First-principles data

orthorhombic CaBiO3 [No. 62] / HSE06 / calculated band-gap energy: 0.00 eV
triclinic C14H38N4NiO10 [No. 2] / HSE06 / calculated band-gap energy: 2.81 eV
WBr2Cl2 [C2/m] / HSE06 / calculated band-gap energy: 1.14 eV
tetragonal K4PtO4 [No. 87] / HSE06 / calculated band-gap energy: 0.96 eV
monoclinic chromium tantalate [No. 12] / HSE06 / calculated band-gap energy: 4.06 eV [experiment: CrTaO4 (alloy, P42/mnm): band gap 2.82 eV (UV-vis diffuse reflectance)]
trigonal Cs3Mg2CdF9 [No. 164] / HSE06 / calculated band-gap energy: 7.40 eV
monoclinic C8H10O5 [No. 4] / HSE06 / calculated band-gap energy: 4.94 eV
rhombohedral Ca4MgSe5 [No. 166] / GW (G0W0@r²SCAN) / calculated band-gap energy: 4.01 eV